DFT results

DFT (PBEsol) predicts that NaTlS3 in Cm (remark: doubtful) has a static dielectric constant of 17.7.
DFT (PBEsol) gives SrGeTa₂O₈ in C2/m a static dielectric constant of 9.3.
In experiments on unstrained Sr3Ti2O7 (I4/mmm), the static permittivity is 57.9 (ceramic, at 2.5 GHz). DFT (PBEsol) gives Ruddlesden–Popper Sr3Ti2O7 in I4/mmm (-0.8% biaxial strain in the (001) plane) a static dielectric constant of 81.0.
r²SCAN+D3(BJ)-ATM predicts that Rb₂PdH₆ in Fm3̄m has a static dielectric constant of 5.2.
DFT (PBEsol) gives ordered Mg₀.₂₅Cd₀.₇₅Se in R3m (remark: doubtful) a static dielectric constant of 10.1.
DFT (r2SCAN) predicts that BeZnTeS in Pm has a static dielectric constant of 9.4.
r²SCAN+D4 predicts that Cu₂AlBSe₄ in I4̄ has a static dielectric constant of 9.4.
DFT (PBEsol) predicts that InAl6N7 in R3m (+0.5% uniaxial strain along [0001]) has a static dielectric constant of 9.3.
DFT (r2SCAN) predicts that Si₂CN₄ in Aea2 (biaxial ε∥ = +1%, (001) plane) has a static dielectric constant of 6.3.
r²SCAN+D3(BJ)-ATM predicts that CsAuCl6 in R-3 has a static dielectric constant of 5.9.
DFT (PBEsol) gives Mg₂CdZnO₄ in I4̄2m a static dielectric constant of 8.1.
DFT (PBEsol) predicts that BiSbV2O8 in P2 has a static dielectric constant of 18.7.
DFT (PBEsol) predicts that SrSi₄O₉ in P6̄c2 has a static dielectric constant of 9.6.
DFT (PBEsol) gives Be₂Zn₃S₂Te₃ in R3m (remark: doubtful) a static dielectric constant of 10.8.
DFT (PBEsol) gives Al2SSe2 in Imm2 a static dielectric constant of 8.7.
DFT (r2SCAN) predicts that BaSrCaF₆ in Imm2 has a static dielectric constant of 7.9.
BLYP gives CsRb2KS2 in P-4m2 a static dielectric constant of 7.4.
DFT (PBEsol) gives Li3H3ICl2Br3 in Cm a static dielectric constant of 5.8.
DFT (r2SCAN) gives KPdO6Br in P312 a static dielectric constant of 8.3.
DFT (PBEsol) predicts that Ba₂SrPbSe₄ in P2/m (biaxial ε∥ = +1.5%, (001) plane) has a static dielectric constant of 21.7.
PBEsol+U gives Li₂TiN₂ in P3̄m1 a static dielectric constant of 48.6.
Experimentally, Ba2LaSbO6 (R-3) has a static permittivity of 15.8 (polycrystal, resonant modes of a filled microwave cavity). DFT (PBEsol) gives Ba2LaSbO6 in Fm-3m a static dielectric constant of 53.0.
In experiments on SiO2 (amorphous), the static permittivity is 3.9 (298 K). DFT (PBEsol) predicts that coesite (silica) has a static dielectric constant of 5.4.
DFT (PBEsol) predicts that MgZn₄SeTe₄ in Imm2 (under uniaxial strain of -2.4% in the [001] direction) (remark: doubtful) has a static dielectric constant of 10.7.
DFT (PBEsol) gives PbMgZn₂Se₂Te₂ in Cm a static dielectric constant of 23.8.
DFT (r2SCAN) gives Li₂CdPbBr₆ in R3 a static dielectric constant of 14.1.
GAM predicts that ordered BeS₀.₅Te₀.₅ in I4̄2d (biaxial ε∥ = +1.2%, (001) plane) has a static dielectric constant of 8.9.
DFT (r2SCAN) gives CaGaInS₄ in P4/nbm a static dielectric constant of 15.8.
DFT (PBEsol) predicts that HfSn₃O₈ in P4̄m2 (under uniaxial strain of -0.5% in the [001] direction) has a static dielectric constant of 10.3.
DFT (PBEsol) predicts that MgAg₂SiTe₄ in I4̄ (remark: doubtful) has a static dielectric constant of 11.6.
DFT (PBEsol) gives Sc₃In₃AlN₇ in R3m (remark: doubtful) a static dielectric constant of 42.5.
DFT (r2SCAN) gives K₂NaIrH₆ in Fm3̄m a static dielectric constant of 7.9.